Calculated properties

Task: estimate the RPBE result for the Pt3Na2P (0001) surface (space group #166).
Answer: adsorption energy of H by RPBE -0.26 eV, adsorption energy of OH by RPBE 0.22 eV and adsorption energy of H less that of OH by RPBE -0.48 eV

Q: What does r²SCAN give for MoNb4Ge5Sb5 (space group #85)?
A: The magnetic moment is 0.00 μB/atom.

Q: What does r²SCAN give for the AlBe4Ir (110) surface (space group #216)?
A: The work function is 4.67 eV.

Q: What does evGW0 give for alpha-ZnP2 (space group P43212)?
A: The computed band gap is 2.35 eV.
Experiment gives ZnP2 (P43212) a band gap of 2.1 eV (single crystal, indirect gap).

Q: What does r²SCAN+rVV10 give for Sr4Sb2S (space group #122)?
A: The bulk modulus is 35 GPa.

Q: What does r²SCAN give for MgLi6Te4 (space group #63)?
A: The formation energy is -1.15 eV/atom.

Task: estimate the r²SCAN result for Cr25In4Zn75N104 (space group #1) (non-spin-polarized).
Answer: density 5.66 g/cm³ and cohesive energy 3.63 eV/atom

Task: estimate the r²SCAN result for the AlGa2Ni3 (20-21) surface (space group #191) (non-spin-polarized).
Answer: surface energy 1.80 J/m2

Task: estimate the r²SCAN result for the Pt2Pd3Ni (102) surface (space group #123).
Answer: surface energy 1.80 J/m2

Task: estimate the r²SCAN result for Nb3Ta3Sb2 (space group #99).
Answer: volume 20.4 Å³/atom

Q: What does r²SCAN give for In4AgBa (space group #63)?
A: The volume is 27.2 Å³/atom.

Task: estimate the r²SCAN+U+rVV10 result for NiMo3F20 (space group P-1).
Answer: bulk modulus 20 GPa

Task: estimate the r²SCANh result for Nb8LiO16 (space group #2).
Answer: density 5.88 g/cm³ and energy above competing phases 56 meV/atom

Task: estimate the r²SCAN result for the IrY2O6 (100) surface (space group #14).
Answer: surface energy 0.87 J/m2

Task: estimate the r²SCAN result for Rh3ZrGe2 (space group #194).
Answer: shear modulus 76 GPa and Young's modulus 203 GPa

Task: estimate the r²SCAN+U result for AlCeCaGeO6 (space group #146).
Answer: volume 10.6 Å³/atom